DFT results

Task: estimate the SevenNet-l3i5 (machine-learned potential) result for PdIrGe (P4/nmm).
Answer: lowest optical phonon at the zone centre (negative if imaginary) 54.28 cm⁻¹

Task: estimate the DFT-PBEsol result for CuAu-ordered GaSb$_{0.5}$As$_{0.5}$ (P$\bar{4}$m2, No. 115) (biaxial ε$_{∥}$ = +0.8%, (100) plane) (remark: without LO-TO splitting).
Answer: highest zone-center phonon frequency 240 cm⁻¹

Q: What does DFT-PBE give for ordered W$_{0.5}$Mo$_{0.5}$O$_{3}$ (Pc, No. 7) ([001], [010] shear strain component = +2.4%)?
A: The energy relative to the unstrained cell is 0.922 meV/atom and the shear stress is 0.843 GPa.

Q: What does DFT-PBE give for Al2 O6 Pb1 Ti1 (R32, No. 155)?
A: The hole mass (harmonic mean over directions) is 1.757 m_e.

Task: estimate the PET-MAD-S 1.6 (machine-learned potential) result for hexagonal NbSi$_{2}$.
Answer: elastic constant C44 146.0 GPa, Poisson's ratio (Hill average) 0.153, longitudinal speed of sound in a polycrystal 7.920 km/s, transverse speed of sound in a polycrystal 5.069 km/s and elastic Debye temperature 680.3 K
In experiments on it, the C44 is 145.3 GPa (single crystal, resonant ultrasound spectroscopy), the Poisson's ratio is 0.183 (single crystal, resonant ultrasound spectroscopy) and the Debye temperature is 608 K (calorimetric, low-temperature specific heat).

Q: What does PET-MAD-S 1.6 (machine-learned potential) give for ordered Mg$_{0.5}$Hg$_{0.5}$S (R3m, No. 160)?
A: The lowest optical phonon at the zone centre (negative if imaginary) is 47.47 cm⁻¹.

Q: What does PET-OMat-S (machine-learned potential) give for Ag4 Al1 O6 V1 (F222, No. 22) ([010] axis strained uniaxially by +2%)?
A: The volume is 12.7 Å³ per atom.

Task: estimate the DFT-PBE result for AgCdVO4 (Pnma) (-2.4% uniaxial strain along [001]).
Answer: volume 13.9 Å³ per atom
In the lab, unstrained AgCdVO4 (Pnma) shows a volume of 13.29 Å³/atom (diffraction).

Task: estimate the DFT (LDA) result for rhombohedral Re2S3Se (R3m, no. 160) (fixed W2S3Se cell).
Answer: theoretical band gap 0.00 eV

Task: estimate the DFT-PBE result for C3 Nb1 Ta2 (Immm, No. 71).
Answer: density of states within about 0.2 eV of the Fermi level 0.322 states/eV per atom

Task: estimate the PET-OMAD-S (machine-learned potential) result for B2 Ga1 N2 P1 (Imm2, No. 44) (remark: doubtful: it relaxed to a cell whose proportions differ from the given one's by over 8%).
Answer: lowest optical phonon at the zone centre (negative if imaginary) 54.75 cm⁻¹

Task: estimate the RPBE result for C2 Ta1 Ti1 (P4/mmm, No. 123) (remark: doubtful: it includes the strain energy of another functional's geometry).
Answer: energy relative to the R-3m order -9.734 meV/atom